Calculated properties

| formula | space group | case | measured | theory | remark | result |
|---|---|---|---|---|---|---|
| Ag₆Si | C2/m, monoclinic | - | - | PBEsol | - | Debye temperature from elastic wave velocities 220.2 K |
| KSr₂InBr₆ | R3, rhombohedral | - | - | r2SCAN | - | cell parameter a 8.106 Å; c-axis lattice parameter 20.51 Å; density 3.452 g/cm³; avg. NN distance r_NN 3.086 Å |
| SrPdH4 | Immm | - | - | HSE06 | - | calculated minimum direct band gap 3.292 eV; hole effective mass m_h* harmonically averaged over directions 0.613 m_0; G_H 16.14 GPa; VRH Young's modulus 42.29 GPa; Poisson's ratio (Hill) 0.310; isotropic aggregate V_P 3.650 km/s |
| PdAuPtSn₂ | P3m1, trigonal | - | - | PBEsol | - | average volume per atom 19 Å3/atom |
| HfAgZn | P-6m2, hexagonal | - | - | r2SCAN | without LO-TO splitting | highest-frequency Γ mode without LO–TO splitting 199 cm-1 |
| ZnPbHg2SeTe3 | Pmm2 | on the lattice of ZnCdHg2SeTe3 | - | HSE06 | without LO-TO splitting | highest-frequency Γ mode without LO–TO splitting 195 cm-1 |
| AuGeAs₂ | C2/m, monoclinic | +3% (100) biaxial strain, out-of-plane dimension fixed | - | PBEsol | - | DOS within ~0.2 eV of E_F 0.315 states/eV per atom; ⟨v_F⟩ 8.956 10⁵ m/s; strain energy E_s 18.73 meV per atom; mean in-plane stress σ_∥ (positive = tensile) 4.738 GPa |
| cubic BaZrO3 | Pm-3m | -1% uniaxial strain along [001] | unstrained BaZrO3 (cubic perovskite, Pm-3m): smallest direct gap = 4.86 eV (UV-visible transmittance) | QSGW | - | calculated minimum direct band gap 5.945 eV |
| LiLaTe₂ | P3m1, trigonal | - | - | PBEsol | - | elastic modulus C13 16.71 GPa; elastic modulus C33 39.77 GPa; elastic modulus C44 1.18 GPa; Poisson's ratio (Hill) 0.391 |
| NaLaScNbO6 | R3 | - | - | HSE06 | - | hole effective mass m_h* harmonically averaged over directions 2.051 m_0; G_H 48.25 GPa; VRH Young's modulus 124.3 GPa; elastic modulus C11 213.2 GPa; elastic modulus C12 99.81 GPa; elastic modulus C13 46.18 GPa |
| Hg4TeS3 | P-43m | - | - | Stillinger-Weber (force field) | - | G_H 20.74 GPa; VRH Young's modulus 55.84 GPa; frequency of the highest optical mode at Γ in the computed cell 338.8 cm-1; ΔH_mix relative to HgTe (F-43m) and HgS (F-43m) 19.85 meV per atom; Poisson's ratio (Hill) 0.346; isotropic aggregate V_P 3.346 km/s |
| PdAuIn₂ | P-3m1, trigonal | +3% (0001) biaxial strain | - | PBEsol | without LO-TO splitting | highest-frequency Γ mode without LO–TO splitting 208 cm-1 |
| YAlO₂S | P4mm, tetragonal | at the lattice parameters of BiAlO₂S | - | HSE06 | - | avg. NN distance r_NN 2.075 Å; mean distance between the yttrium site and the 4 closest atoms 2.278 Å |
| Ba₂Sr₂Cd₄Si₃Ge | I4mm, tetragonal | at the lattice parameters of Ba₂Sr₂Mg₄Si₃Ge | - | PET-OMAD-S (machine-learned potential) | - | lowest optical-branch frequency at the BZ center (negative for an imaginary mode) 62.98 cm-1 |
| Mg2C | Fm-3m | +3% biaxial strain in the (001) plane, other dimensions held | - | SevenNet-0+D3(BJ) (machine-learned potential) | - | lowest optical-branch frequency at the BZ center (negative for an imaginary mode) 317.4 cm-1 |
| Si3C2Ge | Imm2 | - | - | HSEsol+SOC | - | calculated band gap 0.0 eV |
| AlGa2P2Sb | Cm | - | - | r2SCAN | - | lowest optical-branch frequency at the BZ center (negative for an imaginary mode) 79.08 cm-1 |
| La₂NiGa | R3m, rhombohedral | - | - | PBEsol | - | orientation-averaged ρλ product 13.61 10⁻¹⁶ Ω m²; ab-plane ρ × λ 14.22 10⁻¹⁶ Ω m²; ρλ product along [001] 12.54 10⁻¹⁶ Ω m²; Poisson's ratio (Hill) 0.202; isotropic aggregate V_P 3.049 km/s; polycrystalline shear wave velocity 1.863 km/s |
| GaAl₃N₄ | Amm2, orthorhombic | +1% axial strain in the [100] direction | - | G0W0+BSE | - | RI at 589 nm (incl. excitons) 2.245 |
| TiNb₂CoIr₂Al₆ | Cmmm, orthorhombic | - | - | HSE06 | - | enthalpy of formation -0.7 eV/atom |
| CsGaSe₂ | C2/c, monoclinic | - | a = 7.651, b = 12.552, c = 6.17 Å (295 K, powder X-ray diffraction, on the paper's own axes) | r2SCAN | - | cell parameter a 7.758 Å; cell parameter along the b axis 12.70 Å; c-axis lattice parameter 6.196 Å; density 4.278 g/cm³; avg. NN distance r_NN 2.768 Å; conventional-cell β 113.5 degrees |
| GeBi₂S₂Te₂ | R3m, rhombohedral | - | - | LDA | - | average volume per atom 27 Å3/atom |
| ZrTiNb₂N₂ | Pm, monoclinic | - | - | r2SCAN | - | DOS within ~0.2 eV of E_F 0.370 states/eV per atom; polarization-averaged intraband plasma energy 2.668 eV; orientation-averaged ρλ product 24.97 10⁻¹⁶ Ω m² |
| CoPt3 | Pm-3m | +2.4% shear strain between [110] and [001] | - | PBEsol | without LO-TO splitting | highest-frequency Γ mode without LO–TO splitting 208 cm-1 |
| MgCu₄In | F-43m, cubic | - | - | r2SCAN | - | DOS within ~0.2 eV of E_F 0.432 states/eV per atom |
| LaPt₂Sn | R-3m, rhombohedral | - | - | PBEsol | without LO-TO splitting | highest-frequency Γ mode without LO–TO splitting 185 cm-1 |
| Rb₂AgRhH₆ | P-3m1, trigonal | -4.5% (0001) biaxial strain, out-of-plane dimension fixed | - | r2SCAN | - | lowest optical-branch frequency at the BZ center (negative for an imaginary mode) 36.50 cm-1; average electronic part of the relative permittivity 3.600; directionally averaged long-wavelength refractive index 1.897; refractive index difference n_e − n_o 0.394 |
| HfPbO4 | Pmmm | - | - | DSH | - | calculated minimum direct band gap 2.616 eV |
| RbBaBi | P6₃/mmc, hexagonal | - | - | PBEsol | - | elastic modulus C44 15.65 GPa; Poisson's ratio (Hill) 0.233; isotropic aggregate V_P 2.614 km/s; polycrystalline shear wave velocity 1.543 km/s; Debye temperature from elastic wave velocities 148.1 K |
| chalcopyrite MgSiN₂ | I-42d, tetragonal | at 10 GPa | MgSiN2 (Pna21) at ambient pressure: band gap = 5.6 eV (X-ray emission and absorption) | TASK | - | calculated band gap 5.0 eV |
| LaAgTe | P4/nmm | -0.75% uniaxial strain along [100] | - | r2SCAN | - | DOS within ~0.2 eV of E_F 0.229 states/eV per atom; strain energy E_s 0.241 meV per atom; uniaxial tensile stress (negative in compression) -0.322 GPa |
| NiGe₂ | Fm-3m, cubic | - | - | PBEsol | - | calculated band gap 0.0 eV |